At the MACE-MPA-0 (machine-learned potential) level, Cu₃In₂GaO₆ [C2/m, #12] shows a Voigt–Reuss–Hill shear modulus of 41.07 GPa, a Young's modulus E in the Hill approximation of 110.8 GPa, a Hill-averaged Poisson ratio of 0.349, a longitudinal sound velocity vl (polycrystalline) of 5.402 km s⁻¹, an isotropic aggregate VS of 2.603 km s⁻¹ and a Debye temperature derived from elastic moduli of 366.9 K.
According to hybrid DFT (HSE06), VWO₅ [Pmn2₁, #31] ((001) biaxial strain, ε = +2.4%) has a net spin moment of 0.14 μ_B/atom.
At the PET-OMat-S (machine-learned potential) level, LaNiGa₂ [Cmmm, #65] ([010] axis strained uniaxially by +3.6%) shows a strain energy of 8.294 meV atom⁻¹ and a tension-positive uniaxial stress of 3.572 GPa.
According to DFT-LDA, PtCu₃As₂ [P4̄m2, #115] has a cell volume per atom of 14.2 Å³/atom.
At the DFT-LDA level, RbGaCuAs₂ [P4̄m2, #115] (under an applied pressure of 8 GPa) shows a lattice constant a of 3.677 angstrom, a lattice parameter c of 8.056 angstrom, a theoretical density of 5.620 g/cc, an average distance from each atom to its closest neighbor of 2.550 angstrom, a shortest Rb–neighbor distance in the first coordination shell of 3.065 angstrom and a distance from Rb to its farthest first-shell neighbor of 3.065 angstrom.
According to GFN1-xTB (tight binding), fcc iridium ((111) biaxial strain, ε = +0.75%) has a strain energy of 2.330 meV atom⁻¹ and a mean in-plane stress σ∥ (positive = tensile) of 2.789 GPa.
At the DFT (PBEsol) level, V₂NbMoO₈ [Pm, #6] (remark: doubtful: it includes the strain energy of another functional's geometry) shows an E_f of -2.37 eV/atom.
According to DFT (PBE), VGe2Sb [R3m] (+1.6% biaxial strain in the (0001) plane) has a density of states within about 0.2 eV of the Fermi energy of 0.766 states/eV per atom and a mean carrier speed at the Fermi energy of 2.428 10⁵ m/s.
At the DFT (PBEsol) level, Ag₂AuAl [P3m1, #156] (under an applied pressure of 2.5 GPa) shows a density of states within about 0.2 eV of the Fermi energy of 0.192 states/eV per atom.
At the DFT (PBE) level, CoRhAsBi [P3m1] shows a cell volume per atom of 17.7 Å³/atom.
According to PET-OMat-S (machine-learned potential), MnFe3Pt4 [I4/mmm] (remark: not the ground state) has a K0 of 174 GPa.
According to HSE06@PBE, a 2D sheet of BiSb₃Se₂Te₄ has a theoretical electronic band gap of 1.05 eV.
Experimentally, unstrained LiNbO3 (R3c) has a band gap of 4.09 eV (UV absorption edge). According to DFT (PBE), ferroelectric lithium metaniobate (+2.25% [11̄00]/[0001] shear strain) has a theoretical electronic band gap of 3.48 eV.
When ZnSiO3 (C2/c) is measured, the volume is 11.05 Å³/atom (diffraction). According to DFT (PBE), ZnSiO₃ (zinc metasilicate) [Imm2, #44] has a cell volume per atom of 9.1 Å³/atom.
According to PET-OMAD-S (machine-learned potential), GaAl₅As₆ [Cm, #8] ([100] axis strained uniaxially by +1%) has a cell volume per atom of 23.0 Å³/atom.
At the PET-OMat-S (machine-learned potential) level, VMoP2 [P3m1] shows a lowest q = 0 optical phonon frequency ν_opt (minus sign if imaginary) of 130.2 cm^-1.
According to DFT-LDA, Sr₂TiMnO₆ [P4/mmm, #123] (+2% strain along the [100] axis, no transverse cell relaxation) (remark: not the ground state; doubtful) has a density of states within about 0.2 eV of the Fermi energy of 0.127 states/eV per atom and a spin polarization near the Fermi level of 92.32 %.
According to DFT (r2SCAN), IrPtGe2 [Pmn21] (+1.6% biaxial strain in the (001) plane, other dimensions held) has a density of states within about 0.2 eV of the Fermi energy of 0.147 states/eV per atom, a strain energy of 10.45 meV atom⁻¹ and a mean in-plane stress σ∥ (positive = tensile) of 6.522 GPa.
According to RPBE, AuGaTe₂ [P3m1, #156] (remark: doubtful) has a mean carrier speed at the Fermi energy of 3.439 10⁵ m/s.
Experimentally, KInSe2 (C2/c) has a band gap of 2.71 eV (film, UV/visible spectroscopy). According to HSE06@PBE, KInSe₂ [I4̄2d, #122] ((001) in-plane biaxial strain of +2%, no out-of-plane cell relaxation) has a theoretical direct gap Eg,dir of 1.985 eV.
At the PET-OMat-S (machine-learned potential) level, α-tungstia [P4/nmm, #129] ((001) in-plane biaxial strain of +1.5%, no out-of-plane cell relaxation) (remark: doubtful: the result may have an error that comes from the set-up or the analysis; without LO-TO splitting) shows a highest-frequency Γ mode without LO–TO splitting of 640 cm^-1.
Measurements on GeTe (R3m) find a formation enthalpy of -49.6 kJ/mol (at 298 K). At the PW91 level, alpha-germanium(II) telluride [R3m, #160] shows an E_f of -0.10 eV/atom.
At the rev-vdW-DF2 level, W₃MoSe₄Te₄ [P3m1, #156] ((0001) biaxial strain, ε = -3%) shows a perpendicular strain ε⊥ along the (0001) normal of 1.497 %.
At the DFT (PBE) level, Pt₂GeSi [Pmc2₁, #26] shows a theoretical electronic band gap of 0.00 eV.